{"formula": "GeSb₄Se₄", "sg": "#164", "xc": "r²SCANh", "calculated energy band gap [eV]": 0.31}
{"formula": "Cu₂Ga₂Se₃S", "sg": "#5", "xc": "an optimally tuned hybrid with spin-orbit coupling", "calculated energy band gap [eV]": 1.62, "observed": "CuGaS0.5Se1.5 (alloy, I-42d): optical gap 1.67 eV (absorption)"}
{"formula": "RbTlGeS₃", "sg": "#12", "xc": "HSE06", "calculated energy band gap [eV]": 2.55}
{"formula": "SmB3O6", "sg": "C2/c", "xc": "HSE06", "remark": "4f levels left out", "calculated energy band gap [eV]": 7.45}
{"formula": "CaSnI4", "sg": "P2/m", "xc": "HSE06", "calculated energy band gap [eV]": 3.08}
{"formula": "Zn₃Mn₉O₁₆", "sg": "#115", "xc": "HSE06", "calculated energy band gap [eV]": 2.81}
{"formula": "Al2(CN2)3", "sg": "R-3c", "xc": "DD-RSH-CAM", "calculated energy band gap [eV]": 5.55}
{"formula": "cubic pyrochlore scandium pyrogermanate", "xc": "PBE0", "calculated energy band gap [eV]": 6.39}
{"formula": "Na₃Lu(PO₄)₂", "sg": "#58", "xc": "r²SCAN0", "calculated energy band gap [eV]": 7.92}
{"formula": "CaFeSi2O6", "sg": "C2/c", "xc": "HSE06", "calculated energy band gap [eV]": 3.61}
{"formula": "CdGa₄As₄Se", "sg": "#160", "xc": "HSE06", "calculated energy band gap [eV]": 1.06}
{"formula": "Ni₂Mn₃O₈", "sg": "#12", "xc": "r²SCANh", "calculated energy band gap [eV]": 2.67}
{"formula": "cryolite-type sodium hexafluoroindate", "xc": "HSE06", "calculated energy band gap [eV]": 7.57}
{"formula": "SbF3", "sg": "Ama2", "xc": "HSE06", "calculated energy band gap [eV]": 5.75, "observed": "optical gap 4.3 eV (UV-vis-NIR absorption edge)"}
{"formula": "YInSe₃", "sg": "#62", "xc": "HSE06", "calculated energy band gap [eV]": 1.20}
{"formula": "Nd₄SbTe₃", "sg": "#139", "xc": "r²SCAN", "remark": "4f levels left out", "calculated energy band gap [eV]": 0.00}
{"formula": "RbTbSe₂", "sg": "#166", "xc": "HSE06", "remark": "4f levels left out", "calculated energy band gap [eV]": 2.73}
{"formula": "Sr4Zr3O10", "sg": "Fmm2", "xc": "G0W0 with spin-orbit coupling", "calculated energy band gap [eV]": 5.52}
{"formula": "spinel Lu₂MgSe₄", "xc": "G0W0 with spin-orbit coupling", "calculated energy band gap [eV]": 2.92}
{"formula": "m-lithium zirconate", "xc": "HSE06", "calculated energy band gap [eV]": 5.52, "observed": "smallest direct gap 5.5 eV (powder, UV-vis diffuse reflectance)"}
{"formula": "In2MoO6", "sg": "P321", "xc": "r²SCANh", "calculated energy band gap [eV]": 3.24}
{"formula": "KNd₂NbO₆", "sg": "#12", "xc": "r²SCAN", "remark": "4f levels left out", "calculated energy band gap [eV]": 4.09}
{"formula": "TiSnO₄", "sg": "#109", "xc": "HSE06", "calculated energy band gap [eV]": 3.45}
{"formula": "Zn₂GeTe₄", "sg": "#82", "xc": "DD-r²SCANH with spin-orbit coupling", "calculated energy band gap [eV]": 0.74}
{"formula": "Ag2InBS4", "sg": "I-4", "xc": "DD-r²SCANH with spin-orbit coupling", "calculated energy band gap [eV]": 2.44}
{"formula": "4H-lead iodide", "sg": "#186", "xc": "an optimally tuned hybrid with spin-orbit coupling", "calculated energy band gap [eV]": 2.55, "observed": "PbI2 (P63mc): band gap 2.54 eV (nanostructure, 6 nm, 4 K, band-edge exciton photoluminescence peak wavelength)"}
{"formula": "PtAu₃Ga₂", "sg": "#123", "xc": "r²SCAN", "calculated energy band gap [eV]": 0.00}
{"formula": "AgZn₂AlS₄", "sg": "#121", "xc": "HSE06", "calculated energy band gap [eV]": 3.10}
{"formula": "Pt₃Bi₂S₂", "sg": "#199", "xc": "HSE06", "calculated energy band gap [eV]": 0.00}
{"formula": "InGa3Se4", "sg": "P63mc", "xc": "HSE06", "calculated energy band gap [eV]": 1.68}
{"formula": "Li₂Ti₁₂O₂₅", "sg": "#1", "xc": "GW (G0W0 from r²SCAN)", "calculated energy band gap [eV]": 4.89}
{"formula": "Zr₅TaC₆", "sg": "#12", "xc": "r²SCAN", "calculated energy band gap [eV]": 0.00}